Computed values

- monoclinic NdS₂ (space group #14): HSE06 (remark: 4f levels left out) calculated smallest valence-to-conduction band separation at the same k-point 1.68 eV
- SrN2 (space group I4/mmm): HSE06 calculated smallest valence-to-conduction band separation at the same k-point 1.70 eV
- Mg3MnScN4 (space group Cm): HSE06 calculated smallest valence-to-conduction band separation at the same k-point 2.17 eV, density ρ 3.39 g/cm³
- tetragonal Sn₂MoO₄ (space group #84): HSE06+D3 calculated smallest valence-to-conduction band separation at the same k-point 1.33 eV, density ρ 6.36 g/cm³
- monoclinic CaNiScO₄ (space group #13): r²SCAN+U calculated smallest valence-to-conduction band separation at the same k-point 1.72 eV
- monoclinic AlNbMoO₇ (space group #11): r²SCAN+rVV10 calculated smallest valence-to-conduction band separation at the same k-point 3.06 eV
- hexagonal ZnMoO₄ (space group #186): HSE06 calculated smallest valence-to-conduction band separation at the same k-point 6.05 eV; vs measured: ZnMoO4 (wolframite, P2/c): band gap = 3.22 eV
- trigonal Ca₂SBr₂ (space group #164): HSE06 calculated smallest valence-to-conduction band separation at the same k-point 5.30 eV
- monoclinic Cu₅MgO₈ (space group #14): r²SCAN calculated smallest valence-to-conduction band separation at the same k-point 0.44 eV
- TiSn2O4 (space group P42/mbc): HSE06 calculated smallest valence-to-conduction band separation at the same k-point 2.00 eV; vs measured: band gap = 1.5 eV (powder, surface photovoltage spectroscopy)
- rhombohedral BaLaNiRuO₆ (space group #146): HSE06 calculated smallest valence-to-conduction band separation at the same k-point 2.70 eV
- monoclinic La₂CuTiO₆ (space group #15): HSE06 calculated smallest valence-to-conduction band separation at the same k-point 3.42 eV, density ρ 6.64 g/cm³, decomposition energy ΔE_d (compound minus competing phases) 77 meV atom⁻¹
- orthorhombic BeAlAsTe (space group #31): HSE06 calculated smallest valence-to-conduction band separation at the same k-point 2.25 eV
- As2O3 (space group Pnn2): HSE06+D3 calculated smallest valence-to-conduction band separation at the same k-point 5.12 eV, density ρ 4.15 g/cm³; vs measured: As2O3 (monoclinic, P21/c): band gap = 4.0 eV; As2O3 (phase not stated): density = 3.86 g/cm³ (printed as specific gravity)
- Na4IrO4 (space group I4/m): HSE06 calculated smallest valence-to-conduction band separation at the same k-point 2.42 eV
- monoclinic Ca₄HfAs₄ (space group #9): r²SCAN calculated smallest valence-to-conduction band separation at the same k-point 1.68 eV
- Ba2Mn3CuAs3Te (space group P4/nmm): HSE06 calculated smallest valence-to-conduction band separation at the same k-point 0.89 eV, calculated energy gap including spin-orbit interaction 0.88 eV
- triclinic C₂₆H₂₂O₂N₆S₁₆ (space group #2): HSE06+D3 calculated smallest valence-to-conduction band separation at the same k-point 1.33 eV, density ρ 1.69 g/cm³, decomposition energy ΔE_d (compound minus competing phases) 296 meV atom⁻¹
- monoclinic NaAlH₄ (space group #14): r²SCANh calculated smallest valence-to-conduction band separation at the same k-point 5.29 eV, density ρ 1.50 g/cm³; vs measured: NaAlH4 (tetragonal, I41/a): density = 1.28 g/cm³
- HfTi2O5 (space group Cc): r²SCAN+U calculated smallest valence-to-conduction band separation at the same k-point 1.19 eV
- orthorhombic Mg₂MnWN₄ (space group #31): HSE06 calculated smallest valence-to-conduction band separation at the same k-point 3.99 eV, density ρ 5.51 g/cm³
- ZrO2 (space group P63/mmc): HSE06 calculated smallest valence-to-conduction band separation at the same k-point 2.20 eV, calculated energy gap including spin-orbit interaction 2.01 eV; vs measured: ZrO2 (monoclinic, P21/c): smallest direct gap = 5.3 eV (electron energy loss spectroscopy); ZrO2 (phase not stated): band gap = 5.8 eV (indirect)
- cubic Li₂CuAs (space group #216): HSE06 calculated smallest valence-to-conduction band separation at the same k-point 1.45 eV
- triclinic SrCu₃O₃ (space group #1): r²SCAN calculated smallest valence-to-conduction band separation at the same k-point 0.19 eV